Calculated properties

intermetallic FeIr<sub>4</sub>In<sub>3</sub> (P4/mmm, No. 123) (-2.4% (001) biaxial strain) was studied in DFT (LDA), where its atomic volume equals 15.1 A^3/atom.
Fe5Al4Ge (P4/mmm) was studied in MACE-MPA-0 (machine-learned potential), where its atomic volume equals 11.7 A^3/atom.
Measurements on YbAs (Fm-3m) find a volume of 23.12 Å³/atom (diffraction). NaCl-type YbAs was studied in SCAN+rVV10, where its atomic volume equals 22.7 A^3/atom.
When unstrained BeSiN2 (Pna21) is measured, the volume is 8.36 Å³/atom (diffraction). wurtzite-derived BeSiN<sub>2</sub> (-0.75% (001) biaxial strain) was studied in PET-OMAD-S (machine-learned potential), where its atomic volume equals 8.2 A^3/atom.
Within DFT-HSE06, intermetallic Nb<sub>3</sub>Ru (Pm-3n, No. 223) (under uniaxial strain of +1% in the [111] direction) is found to have an atomic volume of 16.8 A^3/atom.
Within PET-OMAD-S (machine-learned potential), K4CdZnSn2 (C2/m) (C2/m order with 33% unlike pairs) is found to have an atomic volume of 35.4 A^3/atom.
Ba4Sr3MgGe4 (Pm) (+1.5% biaxial strain in the (001) plane) was studied in DFT-PBEsol, where its atomic volume equals 33.6 A^3/atom.
BaYPdNiO5 (P4mm) (at 7.5 GPa) was studied in DFT-PBEsol, where its atomic volume equals 12.1 A^3/atom.
Within HSE03, Ir2B3 (P63/mmc) is found to have an atomic volume of 10.0 A^3/atom.
Within EAM (force field), intermetallic NiPtAu<sub>2</sub>Ag<sub>4</sub> (Pm, No. 6) (+1.5% (001) biaxial strain) is found to have an atomic volume of 16.2 A^3/atom.
BS (Fmm2) was studied in rev-vdW-DF2, where its atomic volume equals 13.8 A^3/atom.
WCo3Si5 (I-4m2) was studied in DFT-r2SCAN, where its atomic volume equals 13.1 A^3/atom.
intermetallic MnFe<sub>2</sub>Ni<sub>5</sub> (Cmmm, No. 65) was studied in DFT-PBEsol, where its atomic volume equals 10.8 A^3/atom.
Within DFT-r2SCAN, strontium magnesium oxide (SrMg<sub>2</sub>O<sub>3</sub>) (Immm, No. 71) is found to have an atomic volume of 12.2 A^3/atom.
Within PET-OMat-S (machine-learned potential), NiRbO<sub>6</sub>I (P312, No. 149) (6 GPa) is found to have an atomic volume of 14.3 A^3/atom.
Zn<sub>4</sub>Cd<sub>2</sub>STe<sub>2</sub>Se<sub>3</sub> (Cm, No. 8) (-2% (001) biaxial strain) was studied in PET-MAD-S 1.6 (machine-learned potential), where its atomic volume equals 25.3 A^3/atom.